{"formula": "Ag1 Bi1 F6 Hg1", "sg": "P3", "xc": "DFT-r2SCAN", "bulk modulus [GPa]": 98}
{"formula": "Ca2 Se3 Sr1", "sg": "P-3m1", "xc": "DFT-HSE06", "theoretical smallest direct gap [eV]": 3.915, "hole mass (harmonic mean over directions) [m_e]": 0.416}
{"formula": "F6 K1 Li1 Pt1", "sg": "P312", "xc": "SevenNet-0 (machine-learned potential)", "elastic constant C44 [GPa]": 13.96, "Poisson's ratio (Hill average)": 0.310, "longitudinal speed of sound in a polycrystal [km/s]": 3.274, "transverse speed of sound in a polycrystal [km/s]": 1.719, "elastic Debye temperature [K]": 227.2}
{"formula": "C1 Nb2 Si1", "sg": "P63/mmc", "xc": "PET-OMAD-S (machine-learned potential)", "volume [Å³ per atom]": 13.7}
{"formula": "Bi2 Ge1 S1 Te3", "sg": "R3m", "xc": "rev-vdW-DF2", "electron effective mass [electron masses]": 0.20}
{"formula": "ilmenite-type NiTiO3", "case": "-1.5% uniaxial strain along [0001]", "xc": "DFT-HSE06", "remark": "not the ground state", "lowest optical phonon at the zone centre (negative if imaginary) [cm⁻¹]": 194.9}
{"formula": "AlNi2", "sg": "I4/mmm", "xc": "r2SCAN+SOC", "density of states within about 0.2 eV of the Fermi level [states/eV per atom]": 0.622, "mean Fermi velocity [10⁵ m/s]": 3.810}
{"formula": "In2 N5 Sc2 Y1", "sg": "Cm", "case": "+3% biaxial strain in the (001) plane", "xc": "DFT-r2SCAN", "volume [Å³ per atom]": 13.0}
{"formula": "O8 Sc4 Ti1", "sg": "C2/m", "case": "-1.5% biaxial strain in the (010) plane", "xc": "MACE-MPA-0 (machine-learned potential)", "volume [Å³ per atom]": 12.3}
{"formula": "Au1 La2 Pt1", "sg": "R3m", "xc": "WC", "density of states within about 0.2 eV of the Fermi level [states/eV per atom]": 0.595, "mean Fermi velocity [10⁵ m/s]": 3.616}
{"formula": "O4 Pb1 Zn2", "sg": "Fd-3m", "xc": "HSEsol+SOC", "volume [Å³ per atom]": 11.8}
{"formula": "Au1 Ti3", "sg": "P4/mmm", "case": "+1% biaxial strain in the (001) plane", "xc": "DFT-HSE06", "theoretical band gap [eV]": 0.00, "expt.": "unstrained Au1 Ti3 (A15, Pm-3n): band gap = 0 eV (a metal, no gap)"}
{"formula": "Sc2LuAlO6", "sg": "R-3", "xc": "DFT-r2SCAN", "remark": "without LO-TO splitting", "highest zone-center phonon [cm⁻¹]": 675}
{"formula": "Ca1 La2 O6 V1", "sg": "R-3", "xc": "DFT-HSE06", "remark": "without LO-TO splitting", "highest zone-center phonon [cm⁻¹]": 705}
{"formula": "Cd1 Na2 O4 Pb1", "sg": "I-42m", "xc": "DFT (LDA)", "formation energy [eV per atom]": -1.39}
{"formula": "rutile GeO2", "sg": "P42/mnm", "case": "+2.25% shear strain between [001] and [110]", "xc": "rigid-ion Morse (force field)", "lowest optical phonon at the zone centre (negative if imaginary) [cm⁻¹]": 215.0}
{"formula": "ScRhPtSn", "sg": "I-4m2", "xc": "DFT-r2SCAN", "formation energy [eV per atom]": -0.94}
{"formula": "BaCoCu2O4", "sg": "P4/mmm", "xc": "DFT-PBEsol", "density of states within about 0.2 eV of the Fermi level [states/eV per atom]": 0.744, "spin polarisation near the Fermi level [%]": -77.69, "largest spin moment on one atom [μB]": 1.326}
{"formula": "Ba2 Br1 O3 Tl1", "sg": "P4/nmm", "xc": "evGW0@r2SCAN", "theoretical smallest direct gap [eV]": 2.369}
{"formula": "SrAuSb", "sg": "P-6m2", "case": "+1.6% uniaxial strain along [11-20]", "xc": "DFT-r2SCAN", "remark": "without LO-TO splitting", "highest zone-center phonon [cm⁻¹]": 147}
{"formula": "Ga3AlAs3N", "sg": "Pmm2", "xc": "PET-OMat-S (machine-learned potential)", "volume [Å³ per atom]": 19.8}
{"formula": "Au1 O8 Rb1 S2", "sg": "P-1", "xc": "DFT-HSE06", "theoretical band gap [eV]": 3.55}
{"formula": "BaCuZnAl", "sg": "R3m", "xc": "PET-MAD-S 1.6 (machine-learned potential)", "bulk modulus [GPa]": 48}
{"formula": "scheelite CaWO4", "case": "+1.5% biaxial strain in the (001) plane, other dimensions held", "xc": "DFT-PBEsol", "static dielectric constant": 11.8, "expt.": "unstrained CaWO4 (I41/a): static permittivity = 10 (ceramic, microwave frequency, sintered 1150 C)"}
{"formula": "ilmenite NaNbO3", "case": "-1% biaxial strain in the (0001) plane", "xc": "DFT-HSE06", "theoretical band gap [eV]": 5.71, "expt.": "unstrained NaNbO3 (perovskite, Pbcm): band gap = 3.3 eV"}
{"formula": "Cu1 F6 Te1", "sg": "Fm-3m", "xc": "optB88-vdW", "volume [Å³ per atom]": 17.5}
{"formula": "Li2 O1", "sg": "Pnma", "xc": "DFT-HSE06", "theoretical smallest direct gap [eV]": 7.509}
{"formula": "CoCuAg8", "sg": "Cmmm", "xc": "DFT-PBEsol", "remark": "not the ground state", "volume [Å³ per atom]": 15.5}
{"formula": "Ir2CuPtAl4", "sg": "C222", "xc": "DFT-PBEsol", "density of states within about 0.2 eV of the Fermi level [states/eV per atom]": 0.312}
{"formula": "Cd1 Se6 Zn5", "sg": "R3m", "case": "on the lattice of CdZn5S6", "xc": "DD-RSH-CAM", "theoretical band gap [eV]": 2.92, "expt.": "unstrained Cd1 Se6 Zn5 (alloy, F-43m): band gap = 2.43 eV (295 K, free-exciton photoluminescence)"}
{"formula": "Ba2 Bi1 O6 Sc1", "sg": "R-3", "case": "+2% biaxial strain in the (0001) plane, other dimensions held", "xc": "DFT-HSE06", "theoretical smallest direct gap [eV]": 3.288}
{"formula": "N6 V1 W1 Zr4", "sg": "C2/m", "xc": "r2SCAN+rVV10", "remark": "not the ground state", "formation energy [eV per atom]": -1.57}